First-principles data

monoclinic Lu2O3 [C2/m, monoclinic] by DFT-r2SCAN → incompressibility 171 GPa [experiment: Lu2O3 (Ia-3): bulk modulus 144 GPa (powder, equation of state)]